With r2SCAN, we obtain for tetragonal LaMn₂V (P4/nmm) a volume of 20 Å3/atom.
Calculations on cubic Mn₅O₈ (P4₃32) with r²SCAN+U yield a volume of 11 Å3/atom. When Mn5O8 (C2/m) is measured, the volume is 10.42 Å³/atom (diffraction).